Calculated properties

[HSEsol] Ge8 Sb15 Te1 Zn8 (C2, No. 5): calculated electronic band gap = 0.0 eV
[DD-RSH-CAM with spin-orbit coupling] B2 Pb1 Se4 (P21/c, No. 14): calculated electronic band gap = 1.6 eV
[hybrid DFT (HSE06)] Sn5Te6 (C2/m): calculated electronic band gap = 0.0 eV
[hybrid DFT (HSE06)] Tl2Cu2SnS4 (Ibam): calculated electronic band gap = 1.0 eV; vs measured: band gap 1.4 eV (powder)